We ran MACE-MPA-0 (machine-learned potential) on GeSi2O6 (C2, monoclinic) (under uniaxial strain of +2.4% in the [001] direction, other dimensions fixed) and found that its total energy per atom referenced to zero strain is 2.474 meV atom⁻¹ and its uniaxial stress (tension positive) is 2.381 GPa.
We ran PET-OMAD-S (machine-learned potential) on Al2B2N3Sb (Amm2) (at 2 GPa) and found that its cell volume per atom is 13.8 Å³ per atom.
We ran DFT (PBE) on AuCu3-type lanthanum tristannide and found that its lowest q = 0 optical phonon frequency ν_opt (minus sign if imaginary) is 52.40 cm⁻¹.
We ran r2SCAN meta-GGA on SrHfN2 (P4/nmm, tetragonal) (under 20 GPa pressure) (remark: doubtful) and found that its electron effective mass m* is 0.30 m0.
When GaAlP2 (P-4m2, tetragonal) ((110) biaxial strain, ε = -1.2%) is calculated with DFT (PBEsol), the low-frequency dielectric constant is 11.5.
We ran r2SCAN meta-GGA on WTi3O8 (Cmmm, orthorhombic) (remark: doubtful) and found that its average DOS within approximately ±0.4 eV of the Fermi level is 0.382 states/eV per atom and its spin polarisation in the vicinity of the Fermi level is 62.64 %.
When SrVO3 (Pm-3m) is measured, the volume is 11.32 Å³/atom (diffraction). When cubic SrVO3 (spin-unpolarized) is calculated with DFT (PBE), the cell volume per atom is 11.5 Å³ per atom.
We ran PW91 on TiRuO3 (R3c) and found that its direction-averaged hole mass mh (harmonic mean) is 0.904 m0.